Simulation summary

## orthorhombic AlInPAs (Pmm2)
HSE03 results
calculated bandgap: 1.49 eV

## rhombohedral GeSc2Se2Te2 (R3m), under an applied pressure of 1 GPa
DFT (LDA) results
calculated bandgap: 0.00 eV

## orthorhombic Al6InSb5As2 (Imm2)
DFT (r2SCAN) results
calculated bandgap: 1.10 eV

## hexagonal MoSSe (P-6m2), (0001)-plane biaxial strain: +1.5%
GW (G0W0 from PBE) results
calculated bandgap: 0.81 eV
experimental value: MoSSe (P3m1): optical gap 1.78 eV (film, 1 layer, 0 K, photoluminescence of the neutral exciton)

## tetragonal La2AsO2 (I4/mmm)
DFT (r2SCAN) results
calculated bandgap: 0.00 eV

## HfF2I2 (Cmmm)
DFT (LDA) results
calculated bandgap: 1.26 eV

## tetragonal InScY2N4 (I4/mmm), (110)-plane biaxial strain: +1%
mBJ results
calculated bandgap: 1.18 eV

## tetragonal Pb3Cu3VTi (P4mm)
MS2 results
calculated bandgap: 0.00 eV

## PdP2 (C2/c), on the lattice of NiP2
PBE0 results
remark: doubtful: the step to a band edge, which was taken from another method's bands, may not hold here
calculated bandgap: 1.48 eV

## monoclinic SnSSe (C2)
HSEsol results
calculated bandgap: 1.20 eV
experimental value: SnSSe (alloy, P-3m1): band gap 1.59 eV (nanostructure, diffuse reflectance)

## cubic SnZrPb2O6 (Fm-3m)
DFT-PBEsol results
calculated bandgap: 2.49 eV

## rhombohedral AlRuBi2O6 (R-3)
hybrid DFT (HSE06) results
calculated bandgap: 0.00 eV

## orthorhombic MgSnO2 (Imma)
DFT-PBE results
calculated bandgap: 1.73 eV

## rhombohedral RuBiO3 (R3c), -4.5% [0001] uniaxial strain
DFT-PBEsol results
calculated bandgap: 0.00 eV

## hexagonal ZnSnSe2 (P-6m2)
rev-vdW-DF2 results
calculated bandgap: 0.30 eV

## ZrH (P42/mmc), on the lattice of TiH
DFT (r2SCAN) results
calculated bandgap: 0.00 eV